Compound	Symmetry	Case	Method	Remark	Result	experimental value
A15 V$_{3}$Sn	-	-	PBE0	-	computed band gap 0.69 eV	band gap 0 eV (A15, a metal, no gap)
C15 TmPt$_{2}$	-	-	vdW-DF2	4f moments left out	magnetization M 0.00 μ_B/atom	-
β-Mg$_{2}$Si	-	-	BEEF-vdW	-	incompressibility 51 GPa	bulk modulus 55 GPa (Voigt average from measured stiffnesses)
α-MoO$_{3}$	-	-	BEEF-vdW	-	lattice constant a 15.521 Å; lattice constant b 3.677 Å; cell length c 4.027 Å	a = 13.867, b = 3.695, c = 3.957 Å (orthorhombic alpha-MoO3, powder, the setting, XRD Rietveld refinement, on the paper's own axes)
BaPd(IO3)4	P1	-	BEEF-vdW	-	computed direct gap E$_{g}$^dir 1.92 eV	band gap 1.97 eV (UV-vis diffuse reflectance)
smithsonite (ZnCO3)	R-3c	-	r²SCAN	-	lattice constant a 4.651 Å; cell length c 14.962 Å	a = 4.656, c = 15.027 Å (smithsonite)
Ba2GaSe4	P21/c	on the r2SCAN+rVV10 structure	r²SCAN0	-	computed direct gap E$_{g}$^dir 2.77 eV	band gap 1.63 eV (UV/vis/NIR diffuse reflectance)
diaspore (AlO(OH))	Pnma	-	revPBE+D3	-	cell volume per atom 7.4 Å³/atom	volume 7.38 Å³/atom (diffraction)